rubidium potassium silver antimonide Rb2KAg3Sb2 in R-3m, Na-for-K substitution (Na_K), 1-in-4 replacement; r2SCANh; computed largest energy gap near the Fermi level 1.705 eV; computed energy gap between occupied and unoccupied states 1.705 eV
clinopyroxene GeMgO$_{3}$, Cd$_\text{Mg}$ center (site 1 of 2), 1/8 substitution; HSE06; computed largest energy gap near the Fermi level 4.392 eV; computed energy gap between occupied and unoccupied states 4.392 eV; vs measured: undoped GeMgO3 (Pbca): optical gap = 5.68 eV (polycrystal, 295 K, diffuse reflectance)
baddeleyite O$_{2}$Ti; r2SCANh; computed largest energy gap near the Fermi level 3.571 eV; computed energy gap between occupied and unoccupied states 3.571 eV; vs measured: O2Ti (anatase, I41/amd): band gap = 3.2 eV
AgGaGeSe4 in I-4, In substituting for Ga, 1 in 5; PBEsol+U; computed largest energy gap near the Fermi level 1.071 eV; computed energy gap between occupied and unoccupied states 1.071 eV; vs measured: undoped Ag0.5Ga0.5Ge0.5Se2 (alloy, I-42d): band gap = 1.85 eV (optical absorption)
alpha-Ga2O3 in R-3c, Sc substituting for Ga, 1 in 16; B1WC; computed largest energy gap near the Fermi level 4.478 eV; computed energy gap between occupied and unoccupied states 4.478 eV; vs measured: undoped Ga2O3 (α, corundum, R-3c): band gap = 5.1 eV
Se$_{4}$SnTi in P2/c, Te$_\text{Se}$ center (next to 2 Sn and 1 Ti), 6.25% Te doping; HSE06+D3(BJ); computed largest energy gap near the Fermi level 0.246 eV; computed energy gap between occupied and unoccupied states 0.246 eV
HgZnTe2 in Pmn21; PBE0+SOC; computed largest energy gap near the Fermi level 1.189 eV; computed energy gap between occupied and unoccupied states 1.189 eV
NaCr3O8 in C2/m; r2SCAN; computed largest energy gap near the Fermi level 1.178 eV; computed energy gap between occupied and unoccupied states 1.178 eV
SrZrGe2O7 in C2, Ga substituting for Ge, 1 in 6; HSE06; computed largest energy gap near the Fermi level 3.651 eV; computed energy gap between occupied and unoccupied states 2.123 eV; net μ$_{spin}$ per cell 1 Bohr magnetons; highest spin moment of any atom 0.789 Bohr magnetons
CsGeBrI2 in P1; N12; computed largest energy gap near the Fermi level 0.599 eV; computed energy gap between occupied and unoccupied states 0.599 eV
ordered InP$_{0.125}$As$_{0.875}$ in Pmm2, C$_\text{As}$ center (site 5 of 5), 1/14 substitution; r2SCAN+rVV10; computed largest energy gap near the Fermi level 0.214 eV; computed energy gap between occupied and unoccupied states 0.000 eV
Mg$_{2}$SeTe$_{3}$Zn$_{2}$ in Pm; r2SCAN+D3(BJ); computed largest energy gap near the Fermi level 1.363 eV; computed energy gap between occupied and unoccupied states 1.363 eV
La$_{2}$NaNbO$_{6}$ in R3; TM; computed largest energy gap near the Fermi level 3.855 eV; computed energy gap between occupied and unoccupied states 3.855 eV
AlPS$_{2}$Se$_{2}$ in P222, Si$_\text{P}$ center (next to 4 Se), 1/4 substitution; HSE06+D3(BJ); computed largest energy gap near the Fermi level 2.406 eV; computed energy gap between occupied and unoccupied states 0.000 eV
wurtzite-stannite Cu$_{2}$MgS$_{4}$Si, Cd$_\text{Cu}$ center, 1/8 substitution; LDA; computed largest energy gap near the Fermi level 1.112 eV; computed energy gap between occupied and unoccupied states 0.000 eV; vs measured: undoped Cu2MgS4Si (orthorhombic, Pmn21): band gap = 3.2 eV
rhombohedral CaO$_{4}$U, V$_\text{Ca}^{0}$ center, supercell of 24 atoms; HSE06; computed largest energy gap near the Fermi level 2.822 eV; computed energy gap between occupied and unoccupied states 0.030 eV; net μ$_{spin}$ per cell 2 Bohr magnetons; highest spin moment of any atom 0.276 Bohr magnetons